rock-salt ScSb [Fm-3m] by DFT (LDA) => mean density of states in a window of roughly ±0.2 eV centred on EF 0.188 states/eV per atom, mean Fermi speed 6.907 10⁵ m/s, direction-averaged Drude plasma frequency 3.160 eV, ρ0λ averaged over transport directions 34.91 10⁻¹⁶ Ω m²
hexagonal ReB2 [P63/mmc], +0.5% uniaxial strain along [0001] by DFT-PBE => mean density of states in a window of roughly ±0.2 eV centred on EF 0.222 states/eV per atom, strain energy Es 0.718 meV per atom, uniaxial stress σ (positive in tension) 4.822 GPa
AlB2-type MoB2, under 4 GPa pressure by DFT-PBE => mean density of states in a window of roughly ±0.2 eV centred on EF 0.493 states/eV per atom, mean Fermi speed 6.439 10⁵ m/s
Ni2Ti3 [P-3m1] by DFT-r2SCAN => mean density of states in a window of roughly ±0.2 eV centred on EF 0.795 states/eV per atom, electron spin polarization in an energy window around EF 48.20 %, largest on-site spin moment 0.799 μ_B
hexagonal WC [P-6m2] by DFT-r2SCAN => mean density of states in a window of roughly ±0.2 eV centred on EF 0.131 states/eV per atom, direction-averaged Drude plasma frequency 3.122 eV, ħω_p,ab 3.149 eV, c-axis Drude plasma frequency 3.069 eV, ρ0λ averaged over transport directions 28.29 10⁻¹⁶ Ω m², ρλ figure of merit for basal-plane transport 26.75 10⁻¹⁶ Ω m²
antiperovskite Sc3InC [Pm-3m] by DFT (LDA) => mean density of states in a window of roughly ±0.2 eV centred on EF 0.154 states/eV per atom
delta-Ni2Al3 [P-3m1], uniaxial [0001] strain of +2% by PW91 => mean density of states in a window of roughly ±0.2 eV centred on EF 0.272 states/eV per atom, uniaxial stress σ (positive in tension) 4.979 GPa
NiZr2 [I4/mcm] by DFT (LDA) => mean density of states in a window of roughly ±0.2 eV centred on EF 0.977 states/eV per atom
AlB2-type ScB2 [P6/mmm], +0.8% biaxial strain in the (10-10) plane by DFT-PBEsol => mean density of states in a window of roughly ±0.2 eV centred on EF 0.311 states/eV per atom, mean Fermi speed 6.029 10⁵ m/s, direction-averaged Drude plasma frequency 5.630 eV, ρ0λ averaged over transport directions 9.735 10⁻¹⁶ Ω m², strain energy Es 1.974 meV per atom, ⟨σ∥⟩ (tension positive) 3.945 GPa
VNb2CN2 [I4/mmm] by WC => mean density of states in a window of roughly ±0.2 eV centred on EF 0.536 states/eV per atom
B2 IrAl by PBEsol+SOC (remark: doubtful) => mean density of states in a window of roughly ±0.2 eV centred on EF 0.243 states/eV per atom, mean Fermi speed 3.589 10⁵ m/s
MoP [P-6m2] by DFT-PBEsol => mean density of states in a window of roughly ±0.2 eV centred on EF 0.385 states/eV per atom, mean Fermi speed 6.291 10⁵ m/s, polycrystalline shear modulus in the Voigt-Reuss-Hill approximation 145.9 GPa, Young's modulus (Voigt–Reuss–Hill average) 363.5 GPa, elastic stiffness c11 366.9 GPa, elastic stiffness c12 132.2 GPa
Nb2WHfN4 [P-6m2] by DFT-r2SCAN => mean density of states in a window of roughly ±0.2 eV centred on EF 0.360 states/eV per atom, polycrystalline shear modulus in the Voigt-Reuss-Hill approximation 182.1 GPa, Young's modulus (Voigt–Reuss–Hill average) 460.6 GPa, elastic stiffness c11 599.3 GPa, elastic stiffness c12 209.2 GPa, elastic stiffness c13 177.6 GPa
AgW2 [P-3m1] by RPBE => mean density of states in a window of roughly ±0.2 eV centred on EF 0.700 states/eV per atom, mean Fermi speed 4.435 10⁵ m/s
hcp Tc [P63/mmc] by PW91 => mean density of states in a window of roughly ±0.2 eV centred on EF 1.085 states/eV per atom, mean Fermi speed 5.054 10⁵ m/s, direction-averaged Drude plasma frequency 8.013 eV, ħω_p,ab 7.432 eV, c-axis Drude plasma frequency 9.063 eV, ρ0λ averaged over transport directions 4.936 10⁻¹⁶ Ω m²
α-Ta2C [P-3m1], -2.4% biaxial strain in the (0001) plane by DFT-r2SCAN => mean density of states in a window of roughly ±0.2 eV centred on EF 0.215 states/eV per atom, direction-averaged Drude plasma frequency 3.931 eV, ħω_p,ab 3.860 eV, c-axis Drude plasma frequency 4.069 eV, ρ0λ averaged over transport directions 21.26 10⁻¹⁶ Ω m², ρλ figure of merit for basal-plane transport 21.77 10⁻¹⁶ Ω m²
Si-II by DFT-PBEsol => mean density of states in a window of roughly ±0.2 eV centred on EF 0.353 states/eV per atom, mean Fermi speed 12.71 10⁵ m/s, polycrystalline shear modulus in the Voigt-Reuss-Hill approximation 50.82 GPa, Young's modulus (Voigt–Reuss–Hill average) 133.0 GPa, energy difference ΔE relative to the diamond-type (A4) structure 187.4 meV per atom, Poisson's ratio (Voigt–Reuss–Hill average) 0.308; vs observed: Si (Fd-3m): shear modulus 66.2 GPa, Young's modulus 160 GPa (298 K), Poisson's ratio 0.27 (single crystal, in (100) plane)
PdTe2 [P-3m1], -4.5% [11-20] uniaxial strain, lateral dimensions fixed by DFT-r2SCAN => mean density of states in a window of roughly ±0.2 eV centred on EF 0.450 states/eV per atom, mean Fermi speed 7.140 10⁵ m/s, direction-averaged Drude plasma frequency 5.824 eV, strain energy Es 18.49 meV per atom, uniaxial stress σ (positive in tension) -5.410 GPa; vs observed: unstrained PdTe2 (P-3m1): plasma energy 4.5 eV (in the basal plane, 10 K, infrared reflectivity)
A15 Nb3Sb by DFT (LDA) (remark: doubtful) => mean density of states in a window of roughly ±0.2 eV centred on EF 0.470 states/eV per atom
Be [P63/mmc] by DFT-PBE => mean density of states in a window of roughly ±0.2 eV centred on EF 0.075 states/eV per atom, direction-averaged Drude plasma frequency 5.811 eV, ħω_p,ab 6.194 eV, c-axis Drude plasma frequency 4.956 eV, ρ0λ averaged over transport directions 18.39 10⁻¹⁶ Ω m², ρλ figure of merit for basal-plane transport 16.61 10⁻¹⁶ Ω m²
Hf2TaC3 [P-3m1], lattice fixed to that of TaNb2C3 by DFT (LDA) => mean density of states in a window of roughly ±0.2 eV centred on EF 0.230 states/eV per atom
B1 YS by BLYP => mean density of states in a window of roughly ±0.2 eV centred on EF 0.493 states/eV per atom, mean Fermi speed 8.247 10⁵ m/s, direction-averaged Drude plasma frequency 6.418 eV, ρ0λ averaged over transport directions 10.38 10⁻¹⁶ Ω m²
A15 V3Sb by DFT-PBE (remark: doubtful) => mean density of states in a window of roughly ±0.2 eV centred on EF 0.599 states/eV per atom
cubic ReO3, +2.4% (001) biaxial strain, out-of-plane dimension fixed by DFT-PBEsol (remark: doubtful) => mean density of states in a window of roughly ±0.2 eV centred on EF 0.230 states/eV per atom
niccolite (NiAs), uniaxial [0001] strain of -0.75% by optB88-vdW => mean density of states in a window of roughly ±0.2 eV centred on EF 0.617 states/eV per atom, mean Fermi speed 5.444 10⁵ m/s, strain energy Es 0.449 meV per atom, uniaxial stress σ (positive in tension) -1.270 GPa
NbVCN [P3m1] by DFT-PBEsol => mean density of states in a window of roughly ±0.2 eV centred on EF 0.509 states/eV per atom, mean Fermi speed 3.685 10⁵ m/s, polycrystalline shear modulus in the Voigt-Reuss-Hill approximation 158.3 GPa, Young's modulus (Voigt–Reuss–Hill average) 408.0 GPa, elastic stiffness c11 580.3 GPa, elastic stiffness c12 193.1 GPa
TiVC2 [P4/mmm], on the lattice of TiNbC2 by DFT (LDA) => mean density of states in a window of roughly ±0.2 eV centred on EF 0.492 states/eV per atom, mean Fermi speed 3.881 10⁵ m/s
HfTiCAs [P4/mmm] by DFT-r2SCAN => mean density of states in a window of roughly ±0.2 eV centred on EF 0.396 states/eV per atom, mean Fermi speed 5.676 10⁵ m/s, polycrystalline shear modulus in the Voigt-Reuss-Hill approximation 108.0 GPa, Young's modulus (Voigt–Reuss–Hill average) 265.1 GPa, elastic stiffness c11 282.6 GPa, elastic stiffness c12 119.4 GPa
NiHf2 [I4/mcm] by DFT-PBEsol => mean density of states in a window of roughly ±0.2 eV centred on EF 0.976 states/eV per atom, direction-averaged Drude plasma frequency 2.307 eV, ħω_p,ab 2.256 eV, c-axis Drude plasma frequency 2.405 eV, ρ0λ averaged over transport directions 20.08 10⁻¹⁶ Ω m², ρλ figure of merit for basal-plane transport 20.39 10⁻¹⁶ Ω m²
MoSi2C3 [P3m1] by DFT-r2SCAN => mean density of states in a window of roughly ±0.2 eV centred on EF 0.218 states/eV per atom, direction-averaged Drude plasma frequency 2.476 eV, ħω_p,ab 2.903 eV, c-axis Drude plasma frequency 1.240 eV, ρ0λ averaged over transport directions 29.79 10⁻¹⁶ Ω m², ρλ figure of merit for basal-plane transport 21.61 10⁻¹⁶ Ω m²
NbW [Cmme] by revPBE => mean density of states in a window of roughly ±0.2 eV centred on EF 0.616 states/eV per atom, mean Fermi speed 6.302 10⁵ m/s
Al [Fm-3m] by DFT-PBE => mean density of states in a window of roughly ±0.2 eV centred on EF 0.406 states/eV per atom, mean Fermi speed 14.30 10⁵ m/s, direction-averaged Drude plasma frequency 12.39 eV, ρ0λ averaged over transport directions 5.082 10⁻¹⁶ Ω m²; vs observed: plasma energy 14.76 eV (Drude parameter), product of resistivity and mean free path 7.6 10⁻¹⁶ Ω m² (single crystal, by Fuchs' model, residual resistivity against thickness)